Compound  Symmetry  Case  Theory  Remark  Result  lab value
tetragonal WSr₂O₄  I4/mmm  +3% biaxial strain in the (100) plane, other dimensions held  MACE-MPA-0 (machine-learned potential)  -  E_strain 19.91 meV atom⁻¹; mean in-plane normal stress in the tension-positive convention 6.587 GPa  -
monoclinic C₅H₁₀N₂O₅  C2/c  -  r2SCAN+D3(BJ)  -  average electron effective mass 6.17 m₀  -
tetragonal Zn₄NiPt₅  P4/mmm  -  PET-OMat-S (machine-learned potential)  -  volume per atom 14.4 Å³/atom  -
rhombohedral ZnP₂  R3m  -  rev-vdW-DF2  -  volume per atom 16.1 Å³/atom  ZnP2 (P41212): volume 19.99 Å³/atom (diffraction)
cubic PtS  F4̄3m  -  DFT-PBEsol  -  volume per atom 19.0 Å³/atom  PtS (P42/mmc): volume 18.36 Å³/atom (diffraction)
rhombohedral NiRh₃  R3̄m  on the lattice of Co3Ni  DFT-r2SCAN  -  calculated bandgap energy 0.00 eV  -
triclinic C₆H₂₃N₃NiO₇S  P1̄  -  rMGGAC  -  magnetic moment per atom 0.05 Bohr magnetons per atom  -
orthorhombic Ni₇PtCoFe₃  Pmmm  +1% biaxial strain in the (001) plane  DFT-PBEsol  -  magnetic moment per atom 1.26 Bohr magnetons per atom  -
wurtzite LiBr  P6₃mc  -  optB88-vdW  -  average electron effective mass 0.40 m₀  -
BaSbAs2  C2/m  at 2 GPa  PET-MAD-S 1.6 (machine-learned potential)  -  volume per atom 28.7 Å³/atom  -
tetragonal CS₂  P4₂/mnm  -  TPSS  doubtful  harmonic average of the effective mass of holes over crystal directions 0.978 m₀  -
Ni7Ge  P-6m2  -  HISS  doubtful: the cell isn't fully relaxed  volume per atom 12.1 Å³/atom  -
rhombohedral SnMgN₂  R3̄m  -  DFT-r2SCAN  -  theoretical density 6.336 g/cm^3; average nearest-neighbour interatomic distance 2.224 angstrom; lattice parameter a 3.167 angstrom; lattice parameter c 15.48 angstrom; mean distance between the tin site and the 6 closest atoms 2.210 angstrom  -
Co3Ni  R-3m  -  DFT-PBEsol  -  volume per atom 10.4 Å³/atom  -
wolframite-type ScTaO4  P2/c  +2.4% uniaxial strain along [010]  SCAN  doubtful  harmonic average of the effective mass of holes over crystal directions 1.816 m₀  -
GaAl5As6  Pmm2  -  DFT-PBEsol  -  static dielectric constant ε_0 12.2  -